DFT results

According to PET-MAD-S 1.6 (machine-learned potential), orthorhombic Mo2BC2 in Imm2 has a Debye temperature from elastic wave velocities of 628.9 K. According to PET-OMat-S (machine-learned potential), Mg3Cd3SeSTe4 in Cm (1 + 1 superlattice) has a Debye temperature from elastic wave velocities of 187.5 K. At the PET-MAD-S 1.6 (machine-learned potential) level, orthorhombic BeCu2SiS4 in Amm2 shows a Debye temperature from elastic wave velocities of 431.9 K. According to SevenNet-0 (machine-learned potential), LaYTa2O8 in P2 (1 + 1 superlattice) has a Debye temperature from elastic wave velocities of 381.0 K. At the PET-OMat-S (machine-learned potential) level, orthorhombic Hf2CdC in Cmcm shows a Debye temperature from elastic wave velocities of 330.2 K. At the MACE-MPA-0 (machine-learned potential) level, tetragonal FeCo2Pt2Pd3 in I4mm (1 + 1 superlattice) shows a Debye temperature from elastic wave velocities of 343.1 K. At the PBEsol level, orthorhombic Ir2Rh4Al3Ga3 in Pmmm (1 + 1 superlattice) shows a Debye temperature from elastic wave velocities of 393.5 K. According to r²SCAN, C54 titanium disilicide in Fddd has a Debye temperature from elastic wave velocities of 742.5 K. When it is measured, the Debye temperature is 727 K (single crystal, from elastic constants, Hill average of Nakamura's measured single-crystal elastic constants). According to PET-OMat-S (machine-learned potential), hexagonal AgPtB in P-6m2 (2 + 2 superlattice) has a Debye temperature from elastic wave velocities of 210.6 K. At the PET-OMat-S (machine-learned potential) level, CoPdSi2 in P21 shows a Debye temperature from elastic wave velocities of 389.4 K. At the SOGGA level, IrGe in P63/mmc shows a Debye temperature from elastic wave velocities of 302.2 K. When IrGe (Pnma) is measured, the Debye temperature is 160 K (polycrystal, calorimetric, T^3 term of normal-state low-temperature heat capacity). According to PET-OMat-S (machine-learned potential), orthorhombic CoPdB2 in Pmc21 (1 + 1 superlattice) has a Debye temperature from elastic wave velocities of 488.1 K. At the r²SCAN level, orthorhombic ScInN2 in Pmn21 (2 + 2 superlattice) shows a Debye temperature from elastic wave velocities of 417.6 K. At the PBEsol level, orthorhombic TiRhCu2Ni2 in Imm2 (1 + 1 superlattice) shows a Debye temperature from elastic wave velocities of 461.2 K. At the SevenNet-l3i5 (machine-learned potential) level, trigonal NaLaNiCuAs2 in P3m1 (1 + 1 superlattice) shows a Debye temperature from elastic wave velocities of 244.1 K. According to PET-OMat-S (machine-learned potential), trigonal LiYbAg2SbP in P3m1 (1 + 1 superlattice) has a Debye temperature from elastic wave velocities of 227.8 K. At the MACE-MPA-0 (machine-learned potential) level, trigonal MnCdSe2 in P-3m1 (1 + 1 superlattice) shows a Debye temperature from elastic wave velocities of 187.4 K. According to MACE-MPA-0 (machine-learned potential), monoclinic Cs3RbSn4Sb4 in Cm has a Debye temperature from elastic wave velocities of 136.5 K. At the SevenNet-l3i5 (machine-learned potential) level, orthorhombic LiBaCaCuO4 in Pmmm (1 + 1 superlattice) shows a Debye temperature from elastic wave velocities of 381.4 K. According to PBEsol, La2VWN4 in Pmmm (3 + 3 superlattice) has a Debye temperature from elastic wave velocities of 532.1 K. According to r²SCAN, orthorhombic W2SiGe3 in Amm2 has a Debye temperature from elastic wave velocities of 510.3 K. At the PBEsol level, Ta2Mo3W3 in Pmmm (1 + 1 superlattice) shows a Debye temperature from elastic wave velocities of 371.5 K. At the PET-OMat-S (machine-learned potential) level, monoclinic Rb2K2AgAuP2 in C2 (1 + 1 superlattice) shows a Debye temperature from elastic wave velocities of 150.6 K. At the PBEsol level, orthorhombic Ta5V5Ru2 in Pmmm (1 + 1 superlattice) shows a Debye temperature from elastic wave velocities of 337.1 K. At the SevenNet-0 (machine-learned potential) level, monoclinic Ba2SbSnAs in P21/m shows a Debye temperature from elastic wave velocities of 120.4 K. At the PET-OMat-S (machine-learned potential) level, tetragonal PdPtNi2Ge2 in P4mm (1 + 1 superlattice) shows a Debye temperature from elastic wave velocities of 266.9 K. According to SevenNet-l3i5 (machine-learned potential), CaPbCu4O6 in Pmm2 (1 + 1 superlattice) has a Debye temperature from elastic wave velocities of 266.2 K. According to PBEsol, marcasite osmium dinitride has a Debye temperature from elastic wave velocities of 672.5 K. At the PBEsol level, Cd3Hg3S4Se2 in P1 (1 + 1 superlattice) shows a Debye temperature from elastic wave velocities of 176.0 K. According to PET-MAD-S 1.6 (machine-learned potential), orthorhombic PdAuSn8 in C222 (1 + 1 superlattice) has a Debye temperature from elastic wave velocities of 172.5 K. At the MACE-MPA-0 (machine-learned potential) level, orthorhombic Co2PtPdCuSi in Pmm2 (1 + 1 superlattice) shows a Debye temperature from elastic wave velocities of 246.0 K. According to SevenNet-l3i5 (machine-learned potential), tetragonal Pt2InGaSi2 in P-4m2 (1 + 1 superlattice) has a Debye temperature from elastic wave velocities of 138.8 K.